Computed values

rhombohedral TiWCP (space group No. 160) | r2SCAN | DOS within ~0.2 eV of EF: 0.505 states/eV per atom | mean Fermi velocity ⟨vF⟩: 4.064 10⁵ m/s
tetragonal ordered Mn3Sn0.5Ge0.5C (space group No. 123), +3% uniaxial deformation along [001], cell otherwise fixed | PBE | net magnetization: 0.76 μ_B/atom; vs observed: unstrained Mn3Sn0.5Ge0.5C (alloy, Pm-3m): saturation moment per atom = 0.144 μB (1.8 K, isothermal magnetization M(H))
monoclinic GeSi2O6 (space group No. 5), (100) plane strained biaxially by +1.6% | PBEsol | E(ε) − E(0): 1.261 meV atom⁻¹ | average in-plane normal stress (+ tensile, − compressive): 1.331 GPa
orthorhombic MnFe2Co (space group No. 65), (100) plane strained biaxially by +1.5% | rVV10 | DOS within ~0.2 eV of EF: 1.317 states/eV per atom | mean Fermi velocity ⟨vF⟩: 2.540 10⁵ m/s | spin polarization near the Fermi level: 2.97 % | largest local magnetic moment (spin contribution): 2.210 μB
monoclinic ordered Sn0.5GeSi1.5N4 (space group No. 6) | PBEsol | ΔHf: -0.54 eV/atom
monoclinic ordered Mg0.5Zn0.5Se (space group No. 8), (100) plane strained biaxially by -0.8% | PBEsol | volume: 24.1 Å^3/atom
orthorhombic Ta2O5 (space group No. 65) | PBE | ΔHf: -2.84 eV/atom; vs observed: Ta2O5 (phase not stated): formation enthalpy = -2050 kJ/mol, or -3.035 eV/atom (298 K)
cubic TbCoGa3 (space group No. 221) | PBE | ΔHf: -0.49 eV/atom
rhombohedral ordered Cd0.5Hg0.5Te (space group No. 160) | PBEsol | a: 4.604 Å | cell length c: 45.01 Å | ρ_calc: 6.851 g/cm3 | mean nearest-neighbor separation: 2.815 Å | shortest Hg nearest-neighbour distance: 2.816 Å | longest Hg–neighbour distance in the first coordination sphere: 2.825 Å
tetragonal TiMoN (space group No. 119) | PBEsol | volume: 11.7 Å^3/atom
Li2PdIn (space group F-43m) | PBEsol | ΔHf: -0.49 eV/atom
tetragonal VNbC2 (space group No. 123), at the lattice parameters of ZrNbC2 | revTPSS | DOS within ~0.2 eV of EF: 0.643 states/eV per atom | mean Fermi velocity ⟨vF⟩: 4.274 10⁵ m/s
AgNO2 (space group Imm2) | GW (G₀W₀@PBE) | calculated minimum direct energy gap: 3.551 eV
ZrNBr, nanosheet | HSE06@PBE | calculated minimum direct energy gap: 3.094 eV
orthorhombic Ru4CoNiAl6 (space group No. 65), (001) plane strained biaxially by +2% | PBEsol | net magnetization: 0.02 μ_B/atom
tetragonal ordered Ba0.5Sr0.5TaO3 (space group No. 123), -1.6% strain applied along the [100] axis | PBEsol (remark: doubtful: the k-mesh, or the interpolation on it, may be too coarse) | total density of states (TDOS) at EF: 0.245 states/eV per atom
beta-Sn3N4, P63 before optimization | LAK | calculated minimum direct energy gap: 0.852 eV; vs observed: Sn3N4 (γ, spinel, Fd-3m): band gap = 1.6 eV (direct, approximate)
Cs3AlO3 (space group P21/c), +4.5% shear strain between [100] and [010] | PBEsol | mean nearest-neighbor separation: 2.242 Å | shortest Al nearest-neighbour distance: 1.758 Å | longest Al–neighbour distance in the first coordination sphere: 1.844 Å
rhombohedral RuCoSi4 (space group No. 166) | PBEsol | volume: 13.6 Å^3/atom
GeSi7 (space group Cm), at 1 GPa | PET-MAD-S 1.6 (machine-learned potential) (remark: without LO-TO splitting) | highest-frequency Γ mode without LO–TO splitting: 510 cm⁻¹
cubic SrTiO3 (space group Pm-3m) | GW (G₀W₀@PBE) | calculated band gap: 3.31 eV; vs observed: band gap = 3.22 eV (ellipsometry)
tetragonal ordered Hf0.6Zr0.4O2 (space group No. 139) | PBEsol | volume: 10.7 Å^3/atom
Ba2ZrPbO6 (space group P4/mmm) | PBE (remark: without LO-TO splitting) | highest-frequency Γ mode without LO–TO splitting: 696 cm⁻¹
cubic ordered Mg0.75Cd0.25O (space group No. 221) | CHGNet 0.3.0 (machine-learned potential) | volume: 11.0 Å^3/atom
rocksalt BaTe | LDA | Poisson's ratio (Voigt–Reuss–Hill average): 0.271 | isotropic aggregate VP: 3.425 km s⁻¹ | polycrystalline shear wave velocity: 1.919 km s⁻¹ | Debye temperature ΘD from the average sound velocity: 185.0 K
rhombohedral Rb2Sn2O3 (space group No. 166) | HSE06@PBE | calculated minimum direct energy gap: 1.891 eV
2H-YCuO2 | PET-OMat-S (machine-learned potential) | volume: 15.6 Å^3/atom
monoclinic Cu2InScO4 (space group No. 10) | revPBE | calculated band gap: 1.45 eV
orthorhombic Ba2ZnAsBi (space group No. 46) | HSE06@PBE | calculated minimum direct energy gap: 0.883 eV
Au2ClBr (space group P3m1) | LDA | volume: 23.1 Å^3/atom
Pb2CrN2 (space group I4/mmm) | LDA (remark: doubtful: it includes the strain energy of another functional's geometry) | ΔHf: 0.59 eV/atom
monoclinic CaTiCd4Sb4 (space group No. 10) | MACE-MPA-0 (machine-learned potential) | volume: 27.1 Å^3/atom